Calculated properties

With HSE06@PBE, we obtain for K$_2$S in Fm-3m (at 3 GPa) a calculated band gap of 3.71 eV. Calculations on Ba2NH in R-3m (+0.5% biaxial strain in the (0001) plane) with HSE06@PBE yield a calculated band gap of 2.01 eV. With PBE0@PBE, we obtain for Na2Te in Fm-3m a calculated band gap of 3.53 eV. With HSE06@PBE, we obtain for zinc-blende BN (at 4 GPa) a calculated band gap of 5.87 eV. Experiment gives BN (cubic, F-43m) at ambient pressure a band gap of 6.4 eV. With PBE0, we obtain for HfSiC2 in P-4m2 (+1.5% biaxial strain in the (001) plane, other dimensions held) (remark: doubtful: the step to a band edge, which was taken from another method's bands, may not hold here) a calculated band gap of 1.36 eV. With GGA-PBE, we obtain for TiNbAl2 in I-4m2 a calculated band gap of 0.00 eV. With LDA, we obtain for BaAlSiH in P3m1 a calculated band gap of 0.59 eV. Calculations on WC-type MoC with revPBE yield a calculated band gap of 0.00 eV. When MoC (phase not stated) is measured, the band gap is 0 eV (a metal, no gap). Calculations on GaAl$_3$N$_4$ in P3m1 with GW (G₀W₀@PBEsol) yield a calculated band gap of 4.84 eV. Measurements on GaAl3N4 (alloy, P63mc) find a band gap of 5.2 eV (film, doped, 295 K, photoluminescence). With GW (G₀W₀@PBE), we obtain for zinc-blende CdSe in F-43m (at 4 GPa) a calculated band gap of 1.45 eV. Experimentally, CdSe (sphalerite, F-43m) at ambient pressure has a band gap of 1.7 eV (300 K, direct). Calculations on half-Heusler ScNiSb (at 7.5 GPa) with r²SCAN yield a calculated band gap of 0.40 eV. When ScNiSb (F-43m) at ambient pressure is measured, the band gap is 0.38 eV (Arrhenius fit of resistivity). With LAK, we obtain for delafossite AgInO$_2$ a calculated band gap of 0.86 eV. As measured, AgInO2 (R-3m) has a band gap of 1.9 eV (α, delafossite). With GW (G₀W₀@PBE), we obtain for MgZnO$_2$ in P-6m2 (-1% biaxial strain in the (0001) plane) a calculated band gap of 3.11 eV. As measured, Mg0.5Zn0.5O (alloy) has a band gap of 4.5 eV (film). Calculations on Li$_8$SeO$_3$ in Pm-3m with HSE06+D3(BJ) yield a calculated band gap of 4.04 eV. Calculations on zinc-blende SiGe (at 1.5 GPa) with GFN1-xTB (tight binding) yield a calculated band gap of 0.30 eV. As measured, Si0.5Ge0.5 (alloy, amorphous) has an optical gap of 1.45 eV (film, hydrogenated a-Si,Ge:H, about 50 at.% Ge, glow discharge, Tauc plot). With GGA-PBEsol, we obtain for VB$_2$ in R-3m a calculated band gap of 0.00 eV. When VB2 (phase not stated) is measured, the band gap is 0 eV (metallic, no gap). Calculations on Mg2Si in Fm-3m with GGA-PBEsol (remark: doubtful: the gap is so narrow that the bands may be crossed or inverted) yield a calculated band gap of 0.11 eV. Experiment gives Mg2Si (Fm-3m) a band gap of 0.77 eV (antifluorite, 0 K). With LDA, we obtain for zinc-blende GaSb in F-43m (remark: doubtful: so small a gap may close between the k-points) a calculated band gap of 0.07 eV. Measurements on it find a band gap of 0.75 eV (zincblende, 300 K, direct). Calculations on zinc-blende SiC (-1% uniaxial strain along [001]) with TPSS yield a calculated band gap of 1.34 eV. Measurements on unstrained SiC (β (cubic, 3C), F-43m) find a band gap of 2.3 eV. With GGA-PBEsol, we obtain for zinc-blende BeSe in F-43m (+1.5% uniaxial strain along [111]) a calculated band gap of 2.43 eV. As measured, unstrained BeSe (F-43m) has a band gap of 4.0 eV. With GW (G₀W₀@PBE), we obtain for AlBN$_2$ in P3m1 a calculated band gap of 5.55 eV. Calculations on B2 MgLa (+2% uniaxial strain along [001]) with GGA-PBE yield a calculated band gap of 0.00 eV. In experiments on unstrained MgLa (Pm-3m), the band gap is 0 eV (a metal, no gap). With GGA-PBE, we obtain for face-centered cubic Pt (-3% biaxial strain in the (001) plane) a calculated band gap of 0.00 eV. Measurements on unstrained Pt (Fm-3m) find a band gap of 0 eV (a metal, no gap). With GGA-PBEsol, we obtain for tetragonal PbTiO$_3$ in P4mm a calculated band gap of 1.69 eV. With HSE06@PBE, we obtain for Rb$_2$SiF$_6$ in Fm-3m (on the lattice of K2SiF6) a calculated band gap of 10.38 eV. With GGA-PBEsol, we obtain for CdAgSb in F-43m a calculated band gap of 0.00 eV. Calculations on InAlP$_2$ in P-4m2 (+0.8% biaxial strain in the (100) plane) with GGA-PBEsol yield a calculated band gap of 1.44 eV. In the lab, Al0.5In0.5P (alloy, F-43m) shows a smallest direct gap of 2.69 eV (film, 5 K). With LDA, we obtain for Hf$_3$NbC$_4$ in Pm-3m a calculated band gap of 0.00 eV. Calculations on GeSSe in P3m1 (-1.5% uniaxial strain along [0001], other dimensions held) with r²SCAN+D3(BJ) yield a calculated band gap of 0.32 eV. With HSE06@PBE, we obtain for diamond cubic Si in Fd-3m a calculated band gap of 1.15 eV. When it is measured, the band gap is 1.12 eV (diamond structure). With HSE06@PBE, we obtain for ilmenite-type MgGeO$_3$ in R-3 a calculated band gap of 5.72 eV. As measured, MgGeO3 (Pbca) has an optical gap of 5.68 eV (polycrystal, 295 K, diffuse reflectance). With HSE06@PBE, we obtain for hexagonal La2O2S in P-3m1 a calculated band gap of 4.25 eV.